compound & symmetry & system & method & remark & result & lab value \\
\hline
TaWMo4P6 & P1 & neutral Mo vacancy (site 4 of 4), 36-atom cell & r2SCAN & - & D(E) averaged from about 0.4 eV below to about 0.4 eV above E$_{F}$ 0.385 states/eV per atom & - \\
Co1 Hf1 Si2 Zr1 (010) & C2/m, No. 12 & 5.8 Å thick layer & HSE06 & - & work function φ 4.13 eV & - \\
Cu1 Pd6 Zn2 & Fmmm, No. 69 & - & PBEsol & - & D(E) averaged from about 0.2 eV below to about 0.2 eV above E$_{F}$ 0.535 states/eV per atom; G$_{Hill}$ 57.81 GPa; E$_{VRH}$ 156.9 GPa; polycrystalline Poisson's ratio ν (Hill average) 0.357; polycrystalline longitudinal sound velocity 4.836 km/s; polycrystalline transverse sound velocity 2.279 km/s & - \\
As1 La2 Te1 (110) & P4/mmm, No. 123 & 6.3 Å thick layer & r2SCAN & - & calculated energy band gap 0.00 eV & - \\
Ag3 Mg3 Zn2 & Immm, No. 71 & - & HSEsol & - & calculated energy band gap 0.00 eV & - \\
RaZnPF & P4/nmm & - & HISS+SOC & - & calculated widest gap in the density of states around E$_{F}$ 1.304 eV; calculated energy gap between occupied and unoccupied states 1.304 eV; G$_{Hill}$ 33.46 GPa; E$_{VRH}$ 84.30 GPa; elastic constant C$_{11}$ 111.1 GPa; elastic constant C$_{12}$ 29.48 GPa & - \\
Nb5Pt4Cu & P4/mmm & neutral Nb-on-Pt antisite (site 1 of 2), 40-atom cell, from the pure elements & rMS-RPBEl & doubtful: it includes the strain energy of another functional's geometry & energy of formation 2.40 eV & - \\
Hf1 N7 Ti4 Zr2 & R3m, No. 160 & $\mathrm{B_{N}}$ (site 7 of 7), 14.3% B doping & PBEsol & - & D(E) averaged from about 0.4 eV below to about 0.4 eV above E$_{F}$ 0.379 states/eV per atom & - \\
Al2 Ga3 N2 P3 & I$\bar{4}$m2, No. 119 & neutral $\mathrm{N_{P}}$ (next to 4 Ga), 50-atom cell, chemical potentials of the pure elements & HSE06 & - & energy of formation 0.10 eV & - \\
Co6 Ir6 Mo1 Nb3 & Imm2, No. 44 & - & PET-OMat-S (machine-learned potential) & - & B$_{0}$ 255 GPa & - \\
Ba3Mg4La & P4/mmm & (110) surface, 11.7 Å film & r2SCAN & - & D(E) averaged from about 0.2 eV below to about 0.2 eV above E$_{F}$ 1.102 states/eV per atom & - \\
Sc7InN8 & Pmmm & neutral N vacancy (site 5 of 5), 32-atom cell, from the pure elements & HSE06 & doubtful: it includes the strain energy of another functional's geometry & energy of formation 2.58 eV & - \\
Fe1 Na2 Se2 & Ibam, No. 72 & - & WC & not the ground state & largest atomic spin magnetic moment 3.137 Bohr magnetons & - \\
Cr4 Hf1 Zr1 & F$\bar{4}$3m, No. 216 & $\mathrm{Sc_{Hf}}$, 1 out of 4 & PET-MAD-S 1.6 (machine-learned potential) & - & substitution energy 0.44 eV & - \\
Ag1 Cl6 Fr1 K1 Sc1 & F$\bar{4}$3m, No. 216 & - & TPSS & - & directional harmonic mean hole mass ⟨1/m$_{h}$*⟩⁻¹ 0.960 m_0 & - \\
triclinic bismuth tantalate & - & $\mathrm{Zn_{Bi}}$ (site 2 of 2), 1 out of 4 & HISS & - & calculated widest gap in the density of states around E$_{F}$ 3.797 eV; calculated energy gap between occupied and unoccupied states 0.658 eV; total magnetization of the cell 1 Bohr magnetons; largest atomic spin magnetic moment 0.228 Bohr magnetons & undoped BiTaO4 (P-1): band gap = 3.06 eV (powder, UV-vis diffuse reflectance) \\
In2 Se5 & C2/m, No. 12 & - & rev-vdW-DF2 & - & electron effective mass 0.18 m_0 & - \\
Cr3 N1 (11$\bar{2}$0) & P6$_{3}$22, No. 182 & 9.2 Å thick layer & HSE06 & - & calculated energy band gap 0.00 eV & - \\
AlBiS2 & P2/c & - & PBEsol & - & ΔH$_{f}$ -0.82 eV atom⁻¹ & - \\
Ga7P3AsSb3 & P1 & neutral Ga vacancy (site 2 of 7), 42-atom cell & LDA & doubtful & total magnetization of the cell 0.185 Bohr magnetons; largest atomic spin magnetic moment 0.032 Bohr magnetons & - \\
orthorhombic CuGeO3 & Pmma & - & r²SCAN+D3(BJ) & - & largest atomic spin magnetic moment 0.687 Bohr magnetons & - \\
I5 K2 Li3 & C2/m, No. 12 & neutral $\mathrm{V_{K}}$, 30-atom cell, chemical potentials of the pure elements & HSE06 & doubtful: it includes the strain energy of another functional's geometry & energy of formation 4.60 eV & - \\
Ba2GeO4 & P21/m & - & HSE06 & - & calculated widest gap in the density of states around E$_{F}$ 5.540 eV; calculated energy gap between occupied and unoccupied states 5.540 eV & - \\
BaYPt2 & P4/mmm & (110) surface, 10.1 Å film & PBEsol & - & work function φ 2.62 eV & - \\
Ca3 Ga3 Ge2 Rh1 (10$\bar{1}$0) & P$\bar{6}$2m, No. 189 & 5.9 Å thick layer & r2SCAN & - & work function φ 3.39 eV & - \\
Bi1 O6 Sc1 Sr2 & P2$_{1}$/c, No. 14 & $\mathrm{Y_{Sr}}$, 1 out of 8 & PBEsol & - & substitution energy -1.34 eV & - \\
Al1 Ga3 Se1 Te5 (010) & Cm, No. 8 & 4.1 Å thick layer & HSE06 & - & ionization potential (IP) 5.99 eV & - \\
Cs1 Cu1 Se3 U1 & Cmcm, No. 63 & neutral $\mathrm{Cu_{U}}$, 36-atom cell, chemical potentials of the pure elements & LDA & doubtful: it includes the strain energy of another functional's geometry & energy of formation 2.48 eV & - \\
Ag1 Au1 Pd1 & C2, No. 5 & - & r2SCAN & - & volume 16.5 Å3/atom & - \\
Cl3 K2 Tl1 & Immm, No. 71 & neutral $\mathrm{K_{Tl}}$, 30-atom cell, chemical potentials of the pure elements & HSE06 & - & energy of formation -2.01 eV & - \\
delafossite silver aluminate & R$\bar{3}$m, No. 166 & $\mathrm{Ir_{Al}}$, 1 out of 7 & r2SCAN & - & length of lattice vector a 2.913 angstrom; cell parameter along the c axis 18.45 angstrom; average bond length at the dopant site (6 nearest neighbors) 2.057 angstrom; atomic volume change ΔΩ/Ω$_{0}$ 2.753 % & - \\
Rh2 Sc3 (0001) & P$\bar{3}$m1, No. 164 & 5.5 Å thick layer & r2SCAN & - & average distance from each atom to its closest neighbor 2.663 angstrom; slab thickness d between the centres of the outermost atoms 3.624 angstrom; minimum nearest-neighbour distance 2.648 angstrom & - \\